According to PET-OMat-S (machine-learned potential), Ru2NiPt3Al6 in Cm has a volume of 13.8 Å³ per atom.
At the PBE+D3(BJ) level, MoTe2 in P21/m shows a volume of 24.2 Å³ per atom. Measurements on MoTe2 (P63/mmc) find a volume of 24.96 Å³/atom (diffraction).
At the GFN1-xTB (tight binding) level, InGa₃AlBP₆ in P1 shows a volume of 20.7 Å³ per atom.
According to SevenNet-0 (machine-learned potential), zinc metasilicate in C2/m has a volume of 9.8 Å³ per atom. As measured, ZnSiO3 (C2/c) has a volume of 11.05 Å³/atom (diffraction).
According to PET-OMAD-S (machine-learned potential), TiMoN2 in P-3m1 has a volume of 9.6 Å³ per atom.
According to PBE+D3(BJ), magnesium thioaluminate in R3̄m has a volume of 20.2 Å³ per atom. Experimentally, MgAl2S4 (Pnma) has a volume of 19.10 Å³/atom (diffraction).
At the MACE-MPA-0+D3(BJ) (machine-learned potential) level, AlTaO4 in C2/m shows a volume of 12.0 Å³ per atom. Experimentally, it has a volume of 11.73 Å³/atom (diffraction).
According to DFT (PBE), Ba₃Zn₂As₄ in C2/m has a volume of 28.7 Å³ per atom. When it is measured, the volume is 28.08 Å³/atom (296 K, diffraction).
According to rev-vdW-DF2, Hf₃Se₅S in P31m has a volume of 24.7 Å³ per atom.
According to PET-MAD-S 1.6+D3(BJ) (machine-learned potential), Ge2Hf3SiN8 in Pm has a volume of 13.9 Å³ per atom.
According to DFT (PBEsol), SnSiGe₂O₈ in Imm2 has a volume of 9.7 Å³ per atom.
According to GFN1-xTB (tight binding), HfTi₃O₈ in Immm has a volume of 9.7 Å³ per atom.
According to PET-OMat-S (machine-learned potential), TaNbN₂ in C2 has a volume of 11.7 Å³ per atom.
According to PET-OMAD-S (machine-learned potential), Al₇InP₄As₂Sb₂ in Cm has a volume of 23.6 Å³ per atom.
According to DFT (PBE), HfSi₂GeO₈ in P1̄ has a volume of 9.6 Å³ per atom.
At the DFT (PBE) level, AsTaO₄ in Pnna shows a volume of 13.8 Å³ per atom.
According to DFT (PBEsol), fluorite cadmium difluoride in Fm3̄m has a volume of 13.1 Å³ per atom. In experiments on it, the volume is 13.03 Å³/atom (diffraction).
At the r2SCAN meta-GGA level, Ta₆CN₅ in Amm2 shows a volume of 11.5 Å³ per atom.
According to DFT (PBE), Al₆PAs₂Sb₃ in Pm has a volume of 26.2 Å³ per atom.
According to DFT (PBEsol), MgZn₃O₄ in Pm has a volume of 11.8 Å³ per atom.
At the DFT (PBEsol) level, LiPd₂Cu in Fm3̄m shows a volume of 12.9 Å³ per atom.
At the DFT (PBE) level, WMoGeSi3 in Amm2 shows a volume of 14.1 Å³ per atom.
According to RPBE, bcc molybdenum has a volume of 16.0 Å³ per atom. As measured, it has a volume of 15.59 Å³/atom (diffraction).
At the rev-vdW-DF2 level, aluminium monoselenide in C2/m shows a volume of 25.7 Å³ per atom.